{"compound": "Ca2Pb3SnTe6", "space_group": "C2/m", "method": "r2SCAN+rVV10", "average QTAIM charge of Ca [e]": 1.46, "average QTAIM charge of Pb [e]": 0.80, "average QTAIM charge of Sn [e]": 0.74, "average QTAIM charge of Te [e]": -1.01}
{"compound": "Cs2PbBr6", "space_group": "Fm-3m", "method": "r2SCAN+rVV10", "density of states effective mass for electrons [m₀]": 0.25, "effective density of states in the conduction band at 300 K [per cm³]": 3.2e+18, "mh* [m₀]": 1.7, "m*_DOS,h [m₀]": 6.4, "effective density of states at the valence band edge at 300 K [per cm³]": 4.1e+20, "energy spacing of the two uppermost valence bands [eV]": 0.00}
{"compound": "Ca3HfRh4", "space_group": "P4/mmm", "method": "DFT-r2SCAN", "average QTAIM charge of Ca [e]": 1.26, "average QTAIM charge of Hf [e]": 1.68, "average QTAIM charge of Rh [e]": -1.36}
{"compound": "Ni5As4", "space_group": "C2/m", "method": "DFT-r2SCAN", "Ni 3d orbital occupancy per atom": 8.8, "EF-referenced center of mass of the occupied Ni 3d partial DOS [eV]": -2.29, "As 4s orbital occupancy per atom": 1.7, "EF-referenced center of mass of the occupied As 4s partial DOS [eV]": -11.60, "As 4p orbital occupancy per atom": 3.6, "EF-referenced center of mass of the occupied As 4p partial DOS [eV]": -4.21}
{"compound": "Ca5Cu2Ir2O12", "space_group": "P1", "method": "DFT-HSE06", "maximum absolute site-projected moment within Ir spheres [Bohr magnetons]": 0.86, "maximum absolute site-projected moment within Cu spheres [Bohr magnetons]": 0.71, "maximum absolute site-projected moment within O spheres [Bohr magnetons]": 0.27}
{"compound": "Sc3NiCu2Zn3", "space_group": "P-62m", "method": "DFT-r2SCAN", "bulk modulus [GPa]": 103}
{"compound": "Rh6Pt", "space_group": "C2/m", "method": "DFT-r2SCAN", "elastic constant C44 [GPa]": 184, "elastic constant C55 [GPa]": 140, "elastic constant C66 [GPa]": 184, "elastic constant C15 [GPa]": -31.3, "elastic constant C25 [GPa]": -0.4, "elastic constant C35 [GPa]": 31.7}
{"compound": "Tm6FeSb2", "space_group": "P-62m", "lab value": "volume 25.32 Å³/atom (diffraction)", "method": "r2SCAN+rVV10", "cell volume per atom [Å3/atom]": 25.4}
{"compound": "C4H8ClLiO2", "space_group": "P2_12_12_1", "method": "r2SCAN+rVV10", "elastic constant C11 [GPa]": 20.2, "elastic constant C12 [GPa]": 9.6, "elastic constant C13 [GPa]": 11.9, "elastic constant C22 [GPa]": 15.9, "elastic constant C23 [GPa]": 10.5, "elastic constant C33 [GPa]": 33.9}
{"compound": "Ca3Zn2Al9", "space_group": "Immm", "method": "DFT-r2SCAN", "Vzz(Zn) [×10²¹ V/m²]": 1.25, "η of the EFG at Zn": 0.80, "absolute value of eQV_zz/h at the zinc nucleus [MHz]": 3.68, "highest zero-field quadrupole resonance frequency of the Zn nuclei [MHz]": 1.01}
{"compound": "C14H14O3", "space_group": "P-1", "method": "r2SCAN+rVV10", "elastic constant C45 [GPa]": -1.0, "elastic constant C46 [GPa]": -0.1, "elastic constant C56 [GPa]": 0.5}
{"compound": "Mn5Pt6Cu", "space_group": "Immm", "method": "DFT-r2SCAN", "Vzz(Cu) [×10²¹ V/m²]": -1.23, "η of the EFG at Cu": 0.17, "absolute value of eQV_zz/h at the copper nucleus [MHz]": 6.54, "highest zero-field quadrupole resonance frequency of the Cu nuclei [MHz]": 3.29}
{"compound": "CaNi2SiAs", "space_group": "I4mm", "method": "DFT-r2SCAN", "imaginary part of the interband dielectric function at 0.5 eV": 54, "imaginary part of the interband dielectric function at 0.75 eV": 32, "imaginary part of the interband dielectric function at 1 eV": 18, "imaginary part of the interband dielectric function at 1.25 eV": 15, "imaginary part of the interband dielectric function at 1.5 eV": 12, "imaginary part of the interband dielectric function at 2 eV": 8.1}
{"compound": "Fe2RhIr9", "space_group": "P4/mmm", "method": "DFT-r2SCAN", "density of electronic states at εF [per eV per atom]": 0.87}
{"compound": "Fr3RhCl6", "space_group": "C2/m", "method": "r2SCAN+rVV10", "average Bader volume of Fr [Å^3]": 44.0, "average Bader volume of Rh [Å^3]": 13.2, "average Bader volume of Cl [Å^3]": 32.3}
{"compound": "YAgZnF6", "space_group": "P-31c", "method": "DFT-r2SCAN", "F 2p orbital occupancy per atom": 5.7, "F 2p-band center vs. VBM (occupied states) [eV]": -3.99}
{"compound": "BaVF5", "space_group": "C2/c", "method": "r2SCAN+U", "average Bader volume of Ba [Å^3]": 25.2, "average Bader volume of V [Å^3]": 8.0, "average Bader volume of F [Å^3]": 16.8}
{"compound": "Cu4Au4Sn", "space_group": "I4/m", "method": "DFT-r2SCAN", "imaginary part of the interband dielectric function at 0.5 eV": 138, "imaginary part of the interband dielectric function at 0.75 eV": 64, "imaginary part of the interband dielectric function at 1 eV": 32, "imaginary part of the interband dielectric function at 1.25 eV": 22, "imaginary part of the interband dielectric function at 1.5 eV": 15, "imaginary part of the interband dielectric function at 2 eV": 12}
{"compound": "Sb2O2S", "space_group": "P21/m", "method": "r2SCAN+rVV10", "cell volume per atom [Å3/atom]": 21.2}
{"compound": "Zr4GaGe", "space_group": "P4/mcc", "method": "DFT-r2SCAN", "color coordinate L*": 75, "a*": 0.00, "CIE 1976 b* coordinate": 0.00, "chroma C*": 1}
{"compound": "Y6SbAs3P2", "space_group": "C2/m", "method": "DFT-HSE06", "calculated electronic band gap Eg with SOC included [eV]": 0.00}
{"compound": "LaMgCu10", "space_group": "Pmmm", "method": "DFT-r2SCAN", "Vzz(La) [×10²¹ V/m²]": 7.54, "η of the EFG at La": 0.12, "absolute value of eQV_zz/h at the lanthanum nucleus [MHz]": 37.6, "highest zero-field quadrupole resonance frequency of the La nuclei [MHz]": 8.04, "Vzz(Mg) [×10²¹ V/m²]": 1.65, "η of the EFG at Mg": 0.05}
{"compound": "CaCd2P2", "space_group": "P-3m1", "lab value": "volume 22.28 Å³/atom (diffraction)", "method": "DFT-r2SCAN", "cell volume per atom [Å3/atom]": 22.4}
{"compound": "BaCuPdF6", "space_group": "C2", "method": "DFT-r2SCAN", "E(VB) − E(VB−1) in the spin channel of the valence-band maximum [eV]": 0.34, "energy offset to the valence-band maximum of the other spin channel [eV]": 0.55}